| crystal | symmetry | system | measured | theory | remark | result |
|---|---|---|---|---|---|---|
| NaAlW2O8 | P-3m1 | - | NaAlW2O8 (orthorhombic): refractive index 1.702 (at 589 nm, greatest principal value) | PBEsol0 | - | onset of the high-absorption region (α ≥ 10/μm) 7.139 eV; reflectance (589 nm) 8.243 %; RI at 589 nm 1.806; k at 589 nm 0.000; RI at 193 nm 2.244; k at 193 nm 0.000 |
| Ti4AlN4 | No. 87 | - | - | PET-OMat-S (machine-learned potential) | - | formation enthalpy -1.46 eV/atom |
| c-TiS2 | - | +2.25% shear strain between [001] and [110] | - | HSE12s | - | computed min. direct gap 0.235 eV |
| ScCoSiC | Pmc21 | - | - | r²SCAN | - | formation enthalpy -0.15 eV/atom |
| Ge2As2Te5 | P-3m1 | +0.5% uniaxial strain along [0001] | - | SOGGA11 | - | computed min. direct gap 0.359 eV |
| Zn2SnSe4 | No. 121 | - | - | ωB97X | - | computed min. direct gap 6.283 eV |
| Lu2In2SeS5 | Cm | - | - | r2SCAN+D3(BJ) | - | formation enthalpy -1.53 eV/atom |
| Sc3CoIn | No. 194 | - | - | PBEsol+DMFT | - | long-time d-shell moment in the paramagnet (maximum over sites) 0.086 μ_B; maximum instantaneous local moment of a d shell 1.368 μ_B; quasiparticle mass enhancement 1/Z 1.025 |
| cubic NaNbO3 | - | at 8 GPa | - | HSE | doubtful | softest optical mode frequency at q = 0 (negative if unstable) -167.2 1/cm |
| FeSn2 | No. 140 | +1.5% shear strain between [100] and [001] | unstrained FeSn2 (I4/mcm): ordered moment 1.7 μB (for Fe, at 5 K) | GGA-PBEsol | - | density of states within about 0.2 eV of the Fermi energy 0.536 states/eV per atom; spin polarisation in the vicinity of the Fermi level -25.26 %; largest single-site spin moment (m_max) 1.574 μ_B; strain energy E_s 0.734 meV per atom; shear stress 0.859 GPa |
| Zr8W | No. 139 | +0.5% biaxial strain in the (001) plane | - | PET-MAD-S 1.6 (machine-learned potential) | - | mean atomic volume 22.4 Å3/atom |
| C4H6N4O3S2 | No. 2 | -0.5% biaxial strain in the (100) plane | - | r2SCAN+D3(BJ) | - | d_max from H to its first coordination shell 1.093 Å |